DFT results

According to DFT (r2SCAN), CuNiO2 [C2/m] (remark: doubtful) has a volume per atom of 9.5 Å³/atom.
At the r²SCAN+D3(BJ) level, MgHg2Cl6 [C2/m] shows a volume per atom of 24.7 Å³/atom.
According to HSE06+D3(BJ), GeSbSe3 [R-3] (+1% uniaxial strain along [1-100]) has a volume per atom of 25.3 Å³/atom.
At the PET-OMAD-S (machine-learned potential) level, Al6NP4As [P3m1] shows a volume per atom of 19.1 Å³/atom.
According to DFT (r2SCAN), Sr4BrCl7 [P-43m] has a volume per atom of 29.2 Å³/atom.
At the DFT-PBEsol level, intermetallic MgRhCu2 [I4/mmm] shows a volume per atom of 13.2 Å³/atom.
According to rVV10, W2OF8 [C2/m] has a volume per atom of 15.6 Å³/atom.
According to DFT (LDA), Mg5S4Te [I-4m2] has a volume per atom of 24.2 Å³/atom.
According to PET-OMat-S (machine-learned potential), intermetallic IrRh3 [Pm-3m] has a volume per atom of 14.1 Å³/atom.
According to DFT (r2SCAN), barium gold phosphide (Ba2AuP) [Fm-3m] has a volume per atom of 30.5 Å³/atom.
According to DFT (r2SCAN), CaScSb [P4/nmm] has a volume per atom of 27.2 Å³/atom.
According to rVV10, calcium copper platinum silicide (CaCuPtSi2) [I-4m2] (+2.4% biaxial strain in the (001) plane) has a volume per atom of 17.8 Å³/atom.
According to SOGGA, calcium iridium hydride (Ca2IrH5) [I4mm] has a volume per atom of 11.4 Å³/atom.
At the r²SCAN+D3(BJ) level, YSc3O8 [Cm] shows a volume per atom of 11.0 Å³/atom.
At the AM05 level, fcc Pd (+1.6% biaxial strain in the (110) plane) shows a volume per atom of 14.7 Å³/atom. When unstrained Pd (Fm-3m) is measured, the volume is 14.75 Å³/atom (diffraction).
According to PET-OMat-S (machine-learned potential), intermetallic V5Cr [P4/mmm] has a volume per atom of 13.1 Å³/atom.